Calculated properties

Al3MgSi4 (space group Im-3m, #229) by r²SCAN → intermediate-to-maximum principal plasma frequency ratio 1, solar absorptance of a flat surface 7 %, T_vis (daylight, 10 nm thick film) 7 %, plasmonic quality factor −ε_1/ε_2 at 300 nm 5.27, reflectance R at λ = 300 nm 91 %, reflectance difference between polarizations at 300 nm 0 points
Al7B18 (space group R-3m, #166) by r²SCAN → magnetic moment per atom 0.0 Bohr magnetons per atom
CuBe2AlSe4 (space group I-4), temperature: 300 by Boltzmann equation in PET-MAD, on a structure that the potential relaxed and DFT didn't → relative coherence contribution to the lattice thermal conductivity at 300 K (BTE, machine-learned potential) 0.77 %, 4ph share of the total scattering rate of heat-carrying phonons at 300 K (phonon BTE with an ML potential) 10.7 %, phonon mean free path at 50% cumulative lattice thermal conductivity at 300 K (BTE, machine-learning potential) 230.1 nm, lattice thermal conductivity κ_a at 300 K (Boltzmann transport, ML potential) 12.98 W m⁻¹ K⁻¹, lattice thermal conductivity along the b axis at 300 K from the Boltzmann transport equation with a machine-learning potential 12.98 W m⁻¹ K⁻¹, phonon thermal conductivity along the c axis at 300 K from the BTE with an ML potential 11.61 W m⁻¹ K⁻¹
zinc orthotitanate (Zn2TiO4) (space group I-42d, #122), temperature: 300 by Boltzmann equation in PET-MAD, on a structure that the potential relaxed and DFT didn't → relative coherence contribution to the lattice thermal conductivity at 300 K (BTE, machine-learned potential) 3.75 %, 4ph share of the total scattering rate of heat-carrying phonons at 300 K (phonon BTE with an ML potential) 10.1 %, phonon mean free path at 50% cumulative lattice thermal conductivity at 300 K (BTE, machine-learning potential) 46.3 nm, lattice thermal conductivity κ_a at 300 K (Boltzmann transport, ML potential) 9.55 W m⁻¹ K⁻¹, lattice thermal conductivity along the b axis at 300 K from the Boltzmann transport equation with a machine-learning potential 9.55 W m⁻¹ K⁻¹, phonon thermal conductivity along the c axis at 300 K from the BTE with an ML potential 9.86 W m⁻¹ K⁻¹
CuLaO3 (space group R-3c, #167) by r²SCAN, from the optical spectrum → intraband plasma energy ħω_p 4.20 eV
Bi2ILaTe4 (space group R3m, #160), (0001) slab by r²SCAN+rVV10 → surface energy γ 0.1 J/m^2
S2Sc2Se (space group Immm, #71) by G0W0 with spin-orbit coupling → calculated band-gap energy 2.5 eV
cubic BaTiO3 (space group Pm-3m) by HSE → mean atomic volume 13 A^3/atom; vs measured: volume = 13.61 Å³/atom (diffraction)
TaW2 (space group Fmmm, #69) by r²SCAN → modulus of rigidity (G) 111 GPa, Young's modulus E 295 GPa
O11Ta6V3 (space group P-3m1, #164), double counting: following, bands: r2scan, kelvin: 600, wavelength: 633 by r²SCAN+DMFT at 600 K with no U on the anions → E_g (paramagnetic, DMFT optics) 1.4 eV, reflectivity at 633 nm (DMFT) 32 %, α_DMFT(λ = 633 nm) 7.5 per μm, photon energy at which an insulator's DMFT absorption coefficient reaches 5 μm⁻¹ 1.8 eV, solar-weighted absorptance of the 200-nm-thick insulator film from dynamical mean-field theory 51 %
gallium selenide (GaSe) (space group P-3m1, #164) by an independent-particle absorption spectrum (r²SCAN, shifted to HSE06's gap) → calculated blueshift of the optical absorption onset from the electronic band gap 0.27 eV, Δn(589 nm) 0.068, real part of the complex refractive index at 589 nm 2.97; vs measured: GaSe (phase not stated): size of the birefringence = 0.376 (at 10600 nm), refractive index = 3 (at 514 nm)
As2Ga2O9Rb2 (space group P-1, #2) by r²SCAN → magnetic moment per atom 0.0 Bohr magnetons per atom